First-principles data

* hexagonal Be3OsW2 [P63/mmc, No. 194]: r2SCAN meta-GGA enthalpy of formation -0.17 eV/atom
* monoclinic C4H8N2S2 [C2/c, No. 15]: r2SCAN+D4 enthalpy of formation 0.03 eV/atom
* trigonal Fe4Mo2O13 [P312, No. 149]: r2SCAN meta-GGA enthalpy of formation -1.71 eV/atom
* Rb2CaCuF6 [P4/mmm]: r2SCAN meta-GGA enthalpy of formation -3.03 eV/atom
* FrCuCl3 [I4/mcm]: r2SCAN+rVV10 enthalpy of formation -1.44 eV/atom
* tetragonal Cl2Rb [I4/mmm, No. 139]: r2SCAN meta-GGA enthalpy of formation -1.54 eV/atom
* TlAgTe2 [I-42d]: r2SCAN+rVV10 enthalpy of formation -0.12 eV/atom [lab value: TlAgTe2 (I-4m2): formation enthalpy = -71.51 kJ/mol (298 K, EMF)]
* tetragonal CoIn5Y [P4/mmm, No. 123]: DFT (PBE) enthalpy of formation -0.26 eV/atom
* TlFeCrF6 [I-4m2]: r2SCAN+U enthalpy of formation -2.62 eV/atom
* monoclinic HgO2 [C2/m, No. 12]: r2SCAN+rVV10 enthalpy of formation 0.00 eV/atom
* hexagonal AsLiZn [P63mc, No. 186]: r2SCAN+rVV10 enthalpy of formation -0.58 eV/atom
* tetragonal BaHfN2 [P4/nmm, No. 129]: r2SCAN meta-GGA enthalpy of formation -1.58 eV/atom
* TlSe-type InKS2: DFT (PBE) enthalpy of formation -0.93 eV/atom
* monoclinic CoMnSe2 [Pc, No. 7]: r2SCAN+rVV10 enthalpy of formation -0.52 eV/atom
* orthorhombic CoPV [Pnma, No. 62], treated as non-magnetic: r2SCAN meta-GGA enthalpy of formation -0.81 eV/atom
* rhombohedral Ca2Cl2P2Zr [R-3m, No. 166]: DFT (PBE) enthalpy of formation -1.77 eV/atom
* rhombohedral Br3PbSTl3 [R3m, No. 160]: optB88-vdW enthalpy of formation -0.74 eV/atom
* cubic AlLu2Pd [Fm-3m, No. 225]: r2SCAN meta-GGA enthalpy of formation -0.63 eV/atom
* monoclinic Na2O3Sn [C2/m, No. 12]: DFT (PBE) enthalpy of formation -1.71 eV/atom [lab value: Na2O3Sn (phase not stated): formation enthalpy = -276 kcal/mol (298 K)]
* orthorhombic As2BeCa2 [Cmce, No. 64]: r2SCAN meta-GGA enthalpy of formation -0.97 eV/atom
* Bi2Cu3Te3I3 [P31m]: r2SCAN+D4 enthalpy of formation -0.19 eV/atom
* tetragonal AsB2V5 [I4/mcm, No. 140]: r2SCAN meta-GGA enthalpy of formation -0.78 eV/atom
* orthorhombic H2Mg [Pnma, No. 62]: r2SCAN meta-GGA enthalpy of formation -0.17 eV/atom [lab value: H2Mg (P42/mnm): formation enthalpy = -75.3 kJ/mol, or -0.26 eV/atom (298.15 K)]
* hexagonal B8LuTa2W [P6/mmm, No. 191]: r2SCAN meta-GGA enthalpy of formation -0.61 eV/atom